## Ca5CuO6 (C2/m)
r2SCAN meta-GGA results
remark: without LO-TO splitting
maximum zone-center phonon frequency (no LO-TO splitting): 498 cm-1

## vacancy-ordered double perovskite PtCs2I6
r2SCAN+rVV10 results
remark: without LO-TO splitting
maximum zone-center phonon frequency (no LO-TO splitting): 177 cm-1
measured: highest zone-centre phonon 180 cm⁻¹ (powder, far-infrared ATR-FTIR)

## rhombohedral Bi2Te3
r2SCAN+rVV10 results
remark: without LO-TO splitting
maximum zone-center phonon frequency (no LO-TO splitting): 146 cm-1
measured: highest zone-centre phonon 134 cm⁻¹ (single crystal, 298 K, A1g Raman mode, bulk, Raman spectroscopy)

## Na2Cd3P4O14 (P-1)
r2SCAN meta-GGA results
remark: without LO-TO splitting
maximum zone-center phonon frequency (no LO-TO splitting): 1189 cm-1

## KAs (P212121)
r2SCAN+rVV10 results
remark: without LO-TO splitting
maximum zone-center phonon frequency (no LO-TO splitting): 216 cm-1

## V2ZrSrO8 (C2/m)
r2SCAN meta-GGA results
remark: without LO-TO splitting
maximum zone-center phonon frequency (no LO-TO splitting): 971 cm-1

## BaCu2V2O8 (I-42d)
r2SCAN meta-GGA results
remark: without LO-TO splitting
maximum zone-center phonon frequency (no LO-TO splitting): 921 cm-1

## Ba3MnO5 (I4/mcm)
r2SCAN+U results
remark: has imaginary modes; without LO-TO splitting
maximum zone-center phonon frequency (no LO-TO splitting): 724 cm-1

## CuH2Se2O6 (P21/c)
r2SCAN+rVV10 results
remark: without LO-TO splitting
maximum zone-center phonon frequency (no LO-TO splitting): 3009 cm-1

## Sc3As2S (Immm)
r2SCAN meta-GGA results
remark: without LO-TO splitting
maximum zone-center phonon frequency (no LO-TO splitting): 277 cm-1

## SrPtRuO6 (P312)
r2SCAN meta-GGA results
remark: without LO-TO splitting
maximum zone-center phonon frequency (no LO-TO splitting): 666 cm-1

## ullmannite-type PdSbSe
r2SCAN meta-GGA results
remark: without LO-TO splitting
maximum zone-center phonon frequency (no LO-TO splitting): 190 cm-1

## Ti2Mn2LaSr3O12 (R-3m)
r2SCAN+U results
remark: has imaginary modes; without LO-TO splitting
maximum zone-center phonon frequency (no LO-TO splitting): 833 cm-1

## KEuMo2O8 (P-1)
r2SCAN meta-GGA results
remark: without LO-TO splitting
maximum zone-center phonon frequency (no LO-TO splitting): 970 cm-1

## FeCo3La4O12 (P-1)
r2SCAN+U results
remark: without LO-TO splitting
maximum zone-center phonon frequency (no LO-TO splitting): 680 cm-1

## NiZrTeO6 (P-31c)
r2SCAN+U results
remark: without LO-TO splitting
maximum zone-center phonon frequency (no LO-TO splitting): 691 cm-1

## Ba2As2O7 (P-1)
r2SCAN meta-GGA results
remark: without LO-TO splitting
maximum zone-center phonon frequency (no LO-TO splitting): 902 cm-1

## MnNa2SiO4 (Pc)
r2SCAN+U results
remark: without LO-TO splitting
maximum zone-center phonon frequency (no LO-TO splitting): 938 cm-1

## CaO (P63/mmc)
r2SCAN meta-GGA results
remark: without LO-TO splitting
maximum zone-center phonon frequency (no LO-TO splitting): 571 cm-1
measured: CaO (Fm-3m): highest zone-centre phonon 311 cm⁻¹

## AlNa3K6Sb4 (P63/mmc)
r2SCAN+rVV10 results
remark: without LO-TO splitting
maximum zone-center phonon frequency (no LO-TO splitting): 334 cm-1

## TlClO3 (R3m)
r2SCAN meta-GGA results
remark: without LO-TO splitting
maximum zone-center phonon frequency (no LO-TO splitting): 929 cm-1

## Cu3(TeO3)2Br2 (C2/m)
r2SCAN+rVV10 results
remark: without LO-TO splitting
maximum zone-center phonon frequency (no LO-TO splitting): 801 cm-1

## AuKS (Cmcm)
r2SCAN+rVV10 results
remark: without LO-TO splitting
maximum zone-center phonon frequency (no LO-TO splitting): 331 cm-1

## Fe2NdBaO5 (P4/mmm)
r2SCAN+U results
remark: has imaginary modes; without LO-TO splitting
maximum zone-center phonon frequency (no LO-TO splitting): 500 cm-1

## SnCa2O4 (Pccn)
r2SCAN meta-GGA results
remark: has imaginary modes; without LO-TO splitting
maximum zone-center phonon frequency (no LO-TO splitting): 767 cm-1

## CuScGe (P-62m)
r2SCAN meta-GGA results
remark: without LO-TO splitting
maximum zone-center phonon frequency (no LO-TO splitting): 290 cm-1

## AlAgTeS (Cc)
r2SCAN+rVV10 results
remark: without LO-TO splitting
maximum zone-center phonon frequency (no LO-TO splitting): 429 cm-1

## Ti2VO3(PO4) (P1)
r2SCAN+U results
remark: without LO-TO splitting
maximum zone-center phonon frequency (no LO-TO splitting): 1093 cm-1

## alpha-As2Se3
r2SCAN+rVV10 results
remark: without LO-TO splitting
maximum zone-center phonon frequency (no LO-TO splitting): 282 cm-1

## BiLaO3 (C2/c)
r2SCAN meta-GGA results
remark: without LO-TO splitting
maximum zone-center phonon frequency (no LO-TO splitting): 606 cm-1

## perovskite CrSmO3
r2SCAN+U results
remark: without LO-TO splitting
maximum zone-center phonon frequency (no LO-TO splitting): 714 cm-1

## YWN3 (C2/c)
r2SCAN meta-GGA results
remark: without LO-TO splitting
maximum zone-center phonon frequency (no LO-TO splitting): 1047 cm-1